HfZr₃O₈ (P4̄m2), uniaxial strain ε = -2% along [110] by GW (G₀W₀@PBE) → calculated E_g (direct) 5.708 eV
2H-tungsten diselenide, +3% [11̄00]/[0001] shear strain by B3PW91 → calculated E_g (direct) 2.598 eV [expt.: unstrained WSe2 (2H, P63/mmc): smallest direct gap 1.78 eV (single crystal, 117 K, A exciton series limit, n = 2 to 5, thickness above 200 nm, exciton absorption series)]
delafossite AgTaN₂, -0.5% equibiaxial strain in (112̄0) by GGA-PBE → average volume per atom 13.6 Å³/atom
MnNiCo₂ (P4mm) by optB88-vdW (remark: doubtful: it includes the strain energy of another functional's geometry) → formation energy per atom 0.03 eV per atom
BCT-zinc oxide by GGA-PBE (remark: without LO-TO splitting) → top zone-centre optical mode 550 cm-1 [expt.: ZnO (P63mc): highest zone-centre phonon 551.7 cm⁻¹ (single crystal, 10 K, inelastic neutron scattering)]
Sr2ZrMnO6 (P4/mmm) by GGA-PBE (remark: not the ground state; without LO-TO splitting) → top zone-centre optical mode 776 cm-1
wurtzite gallium nitride (P6₃mc), ε_biax = +2% in the (0001) plane, all other strains zero by GW (G₀W₀@PBEsol) → calculated E_g (direct) 2.770 eV [expt.: unstrained GaN (wurtzite, P63mc): band gap 3.4 eV (at Γ)]
Ruddlesden-Popper Ba₂RuO₄ by GGA-PBEsol (remark: doubtful) → formation energy per atom -2.19 eV per atom
IrNi₃Si₄ (Pm), +0.75% equibiaxial strain in (010) by r²SCAN → average volume per atom 12.6 Å³/atom
Bi₂CdS₄ (I4̄2d), external pressure of 8 GPa by GGA-PBE → average volume per atom 20.4 Å³/atom
PbVS₃ (P6₃/mmc) by r2SCAN+rVV10 (remark: doubtful: it includes the strain energy of another functional's geometry) → formation energy per atom -0.77 eV per atom
In₃Se₂S (Cm) by PBE+D3(BJ) → formation energy per atom -0.51 eV per atom
SnSi₆C₇ (R3m), external pressure of 2 GPa by GFN1-xTB (tight binding) → harmonic mean of the directional hole effective masses 1.226 m_0
B-vanadium(V) oxide (C2/c) by GGA-PBEsol → ⟨d_NN⟩ (V site, 6-fold coordination) 1.901 Å
TiCoNi₂Al₂ (Amm2) by AM05 → average volume per atom 12.1 Å³/atom
α-molybdenum disilicide (I4/mmm), -0.75% equibiaxial strain in (110) by MACE-MPA-0 (machine-learned potential) (remark: without LO-TO splitting) → top zone-centre optical mode 394 cm-1 [expt.: unstrained MoSi2 (I4/mmm): highest zone-centre phonon 440 cm⁻¹ (Raman scattering)]
TiNbCu₂ (Pmm2) by GGA-PBE → formation energy per atom 0.14 eV per atom
In4Te2SeS (Cm), -0.75% biaxial strain in the (100) plane by LDA → calculated E_g (direct) 0.561 eV
Zr2Ni8AgGa (R3m) by GGA-PBE → a-axis lattice constant 4.829 Å, lattice constant c 23.59 Å, mass density 8.675 g/cm^3, average nearest-neighbor distance 2.531 Å, shortest Zr nearest-neighbour distance 2.804 Å, longest Zr bond length in the first coordination shell 2.965 Å
SnGeSi₆ (Cm), +0.8% equibiaxial strain in (010) by GGA-PBE → E(ε) − E(0) 1.479 meV atom⁻¹, half-trace of the in-plane stress tensor (compression negative) 1.347 GPa
HfSnO₄ (Cmmm) by GGA-PBEsol → average volume per atom 12.3 Å³/atom
normal spinel magnesium gallate, -1% equibiaxial strain in (001) by GFN1-xTB (tight binding) → average volume per atom 11.0 Å³/atom
Sn₂FeTaO₆ (Fm3̄m) by GGA-PBEsol (remark: not the ground state) → calculated E_g 0.00 eV
Li₃Ag (Fm3̄m) by GGA-PBEsol → elastic constant C44 21.65 GPa, ν (Hill average) 0.368
B2 ScRu by r2SCAN+SOC → average volume per atom 16.4 Å³/atom [expt.: volume 16.43 Å³/atom (diffraction)]
LiAlSn₂O₆ (P4/mmm) by rigid-ion Morse (force field) → frequency of the lowest Γ-point optical mode (negative values denote imaginary frequencies) -277.6 cm-1
Ru₃Ni (Immm) by TPSS → calculated E_g 0.00 eV
SnZn2SeTe2 (P3m1) by PET-OMat-S (machine-learned potential) (remark: doubtful: it includes the strain energy of another functional's geometry) → formation energy per atom -0.26 eV per atom
AlScO₃ (Pnma) by GGA-PBEsol → mass density 3.828 g/cm^3, average nearest-neighbor distance 1.847 Å, a-axis lattice constant 5.109 Å, b-axis lattice constant 8.003 Å, lattice constant c 5.090 Å, ⟨d_NN⟩ (Al site, 8-fold coordination) 2.350 Å [expt.: density 4.28 g/cm³ (perovskite), a = 5.232, b = 7.204, c = 4.937 Å (diffraction, on the paper's own axes)]
TaVB₂ (R3̄m), lattice fixed to that of TaVC₂ by GGA-PBEsol → average DOS within approximately ±0.2 eV of the Fermi level 0.231 states/eV per atom, avg. Fermi velocity v_F 4.998 10⁵ m/s
Cs₃ZnBr₅ (I4/mcm), -3% equibiaxial strain in (001) by GGA-PBEsol → average volume per atom 36.7 Å³/atom
Ba2YNbO6 (Fm-3m), -0.75% biaxial strain in the (001) plane by PET-MAD-S 1.6 (machine-learned potential) → average volume per atom 14.9 Å³/atom [expt.: unstrained Ba2YNbO6 (Fm-3m): volume 14.99 Å³/atom (diffraction)]